Task: estimate the DFT-HSE06 result for Nb-site vanadium in monoclinic wolframite NbScO4 (1 out of 8).
Answer: calculated widest gap near the Fermi level 4.161 eV and calculated gap between filled and empty levels 4.161 eV
When undoped NbScO4 (monoclinic wolframite-type, P2/c) is measured, the band gap is 4.8 eV (powder, UV-vis diffuse reflectance).

Q: What does HSE06+D3(BJ) give for Ti substituting for In (site 2 of 2) in ε-InSe (P-6m2) (1 in 16) (remark: doubtful)?
A: The calculated widest gap near the Fermi level is 0.809 eV and the calculated gap between filled and empty levels is 0.809 eV.
When undoped InSe (P-6m2) is measured, the band gap is 1.31 eV (4 K, near-band-edge photoluminescence peak).

Task: estimate the DFT-HSE06 result for Sn substituting for Fe in NaFeO2 (Pc) (1 in 8).
Answer: calculated widest gap near the Fermi level 2.766 eV, calculated gap between filled and empty levels 0.806 eV, net spin moment of the cell 4 μB and largest spin moment on one atom 3.895 μB

Task: estimate the DFT-r2SCAN result for a sheet of HfSe3.
Answer: calculated widest gap near the Fermi level 0.811 eV and calculated gap between filled and empty levels 0.811 eV

Q: What does GW (G₀W₀@r2SCAN) give for Ba substituting for Sr in SrTa2O6 (Pnma) (1 in 4)?
A: The calculated widest gap near the Fermi level is 4.848 eV and the calculated gap between filled and empty levels is 4.848 eV.
When undoped SrTa2O6 (Pnma) is measured, the band gap is 4.4 eV (powder, diffuse-reflection absorption spectroscopy).

Task: estimate the DD-RSH-CAM result for the Al_P^× defect (next to 2 Al and 2 B) in ordered Ga0.5Al1.5BP3 (C2, No. 5) (36-atom simulation cell).
Answer: calculated widest gap near the Fermi level 1.165 eV and calculated gap between filled and empty levels 1.165 eV

Task: estimate the HISS+SOC result for the I_Cl defect in a sheet of SbSeCl (1 out of 12).
Answer: calculated widest gap near the Fermi level 1.945 eV and calculated gap between filled and empty levels 1.945 eV

Task: estimate the r2SCAN+rVV10 result for the Li_Hg defect in HgCd5S3Se3 (P3m1, No. 156) (1 out of 4).
Answer: calculated widest gap near the Fermi level 0.905 eV and calculated gap between filled and empty levels 0.000 eV

Q: What does MS-B86bl give for the Al_As^× defect in ordered In0.5Al0.5P0.5As0.5 (P-4m2, No. 115) (32-atom simulation cell) (remark: doubtful)?
A: The calculated widest gap near the Fermi level is 0.411 eV.

Task: estimate the DFT-PBEsol result for Cu substituting for Ca in CaGeO3 perovskite (Pnma) (1 in 8).
Answer: calculated widest gap near the Fermi level 1.595 eV and calculated gap between filled and empty levels 0.407 eV

Task: estimate the DFT-r2SCAN result for the H_i^× defect in ordered ZnS0.8Te0.2 (I-4, No. 82) (30-atom simulation cell).
Answer: calculated widest gap near the Fermi level 1.246 eV and calculated gap between filled and empty levels 0.840 eV

Task: estimate the DFT-r2SCAN result for N substituting for O (5-fold site) in Na2AuCoO4 (Amm2) (1 in 16) (remark: not the ground state; doubtful).
Answer: calculated widest gap near the Fermi level 0.552 eV

Q: What does CAM-B3LYP give for B incorporated on the Zn sublattice (site 2 of 4) in ordered ZnS₀.₇₅Se₀.₂₅ (Pmc2₁) (1 out of 16)?
A: The calculated widest gap near the Fermi level is 2.753 eV and the calculated gap between filled and empty levels is 0.000 eV.

Task: estimate the PBE0 result for AuCsTeSe2 (C2/c, No. 15).
Answer: calculated widest gap near the Fermi level 2.641 eV and calculated gap between filled and empty levels 2.641 eV

Q: What does revM06 give for Al3In4P4As3 (P1, No. 1)?
A: The calculated widest gap near the Fermi level is 3.201 eV and the calculated gap between filled and empty levels is 3.201 eV.

Q: What does B3PW91 give for the V_Mg^× defect in MgRb2Cl2Br2 (I4/mmm, No. 139) (35-atom simulation cell)?
A: The calculated widest gap near the Fermi level is 5.342 eV, the net spin moment of the cell is 2 μB and the largest spin moment on one atom is 0.435 μB.